Rb2WOCl5 (I4mm), uniaxially strained by -0.75% along [001] by PBEsol (remark: without LO-TO splitting) => top optical phonon 950 cm⁻¹
SrBe2P2 (I4/mmm) by MACE-MPA-0 (machine-learned potential) (remark: without LO-TO splitting) => top optical phonon 542 cm⁻¹
GaBr2I (P-1), 8 GPa by BEEF-vdW (remark: without LO-TO splitting) => top optical phonon 315 cm⁻¹
Li2CdGeS2Se2 (C2) by r2SCAN (remark: without LO-TO splitting) => top optical phonon 382 cm⁻¹
Cd2OTe (I-42d), (001) plane strained biaxially by +3% by PET-OMat-S (machine-learned potential) (remark: without LO-TO splitting) => top optical phonon 360 cm⁻¹
WRuCoIr (Pmmm) by r2SCAN (remark: without LO-TO splitting) => top optical phonon 221 cm⁻¹
FeSi (Pm-3m), +2% biaxial strain in the (110) plane by LDA (remark: without LO-TO splitting) => top optical phonon 355 cm⁻¹ [measured: unstrained FeSi (cubic B20, P213): highest zone-centre phonon 454 cm⁻¹ (single crystal, 4 K, far-infrared reflectivity)]
Sr3NbSn2O9 (P-3m1) by r2SCAN (remark: without LO-TO splitting) => top optical phonon 783 cm⁻¹
Li3CuCl4 (R3m) by PBEsol (remark: without LO-TO splitting) => top optical phonon 413 cm⁻¹
CsKSeS (P3m1) by PBEsol (remark: without LO-TO splitting) => top optical phonon 365 cm⁻¹
SrPbHf2O6 (Imm2), uniaxially strained by -1% along [001] by r2SCAN (remark: without LO-TO splitting) => top optical phonon 816 cm⁻¹
Zr5Cr (P4/mmm) by PET-OMat-S (machine-learned potential) (remark: without LO-TO splitting) => top optical phonon 177 cm⁻¹
PbSiGe6 (I-4) by LDA (remark: without LO-TO splitting) => top optical phonon 368 cm⁻¹
RbVI3 (P63/mmc) by HSE06 (remark: not the ground state; without LO-TO splitting) => top optical phonon 228 cm⁻¹
Mg2Cd3S4Te (R3m), keeping the Mg2Zn3S4Te lattice by PBEsol (remark: without LO-TO splitting) => top optical phonon 461 cm⁻¹
SrNiZnAl2 (I4mm) by HISS (remark: without LO-TO splitting) => top optical phonon 287 cm⁻¹
MgHg2Se3 (Cmc21) by PET-OMAD-S (machine-learned potential) (remark: without LO-TO splitting) => top optical phonon 272 cm⁻¹
In3Al3P2As4 (P3m1) by r2SCAN (remark: without LO-TO splitting) => top optical phonon 435 cm⁻¹
Ba2Sr2P2O (I4/mmm) by HSE06 (remark: without LO-TO splitting) => top optical phonon 337 cm⁻¹
Ca2MoO5 (C2), 3 GPa by r2SCAN (remark: without LO-TO splitting) => top optical phonon 823 cm⁻¹
In2SnS (I-42d), (001) plane strained biaxially by +0.75% by PET-OMat-S (machine-learned potential) (remark: without LO-TO splitting) => top optical phonon 206 cm⁻¹
CdY2Ag (P4/mmm), +2.4% biaxial (001) strain at constant perpendicular cell length by HSE06 (remark: without LO-TO splitting) => top optical phonon 142 cm⁻¹
wurtzite MgTe (P63mc), under +4.5% shear between [11-20] and [0001] by r2SCAN (remark: without LO-TO splitting) => top optical phonon 265 cm⁻¹
CaF2 (Fm-3m) by AM05 (remark: without LO-TO splitting) => top optical phonon 313 cm⁻¹ [measured: highest zone-centre phonon 320 cm⁻¹ (fluorite, Raman spectroscopy)]